First-principles data

[DFT-r2SCAN] CdZnSSe (R3m, #160): enthalpy of formation = -0.8 eV atom⁻¹
[DFT-HSE06] 2H delafossite CuAlO2, ε_biax = +1% in the (10-10) plane: c-axis length = 11.42 angstrom, mass density = 5.019 g/cc, mean distance to the closest neighbouring atom = 1.890 angstrom, minimum first-shell coordination distance d_min of Al = 1.905 angstrom, first-shell Al bond distance (max.) = 1.922 angstrom, perpendicular strain ε_⊥ along the (10-10) normal = -0.492 %; vs expt.: unstrained CuAlO2 (P63/mmc): a = 2.863, c = 11.314 Å; unstrained CuAlO2 (rhombohedral, R-3m): density = 5.104 g/cm³ (X-ray)
[DFT-PBEsol] YRu4Si6 (I-42m, #121): enthalpy of formation = -0.6 eV atom⁻¹
[SOGGA] Sc2Hf3Fe (P63/mmc): mean atomic volume = 20 Å3/atom
[DFT-HSE06] YZr2Ge4 (Immm, #71): mean atomic volume = 20 Å3/atom
[PET-OMat-S (machine-learned potential)] LuRh2Ni (P4/mmm): elastic stiffness constant C44 = 92.63 GPa, Poisson's ratio (Hill) = 0.316, longitudinal wave speed c_L in a polycrystal = 4.496 km s⁻¹, speed of sound (shear waves, polycrystal) = 2.331 km s⁻¹, Θ_D (elastic) = 313.3 K
[N12] Ru4Co2MnNi (Amm2, #38) (remark: doubtful): density of electronic states g(E) within roughly 0.2 eV on either side of the Fermi level = 1.399 states/eV per atom, spin polarization ratio near the Fermi energy = 7.15 %, maximum site-projected spin moment = 1.680 μB
[WC] Pb2HfTiO6 (P4/mmm, #123): calculated bandgap energy = 1.6 eV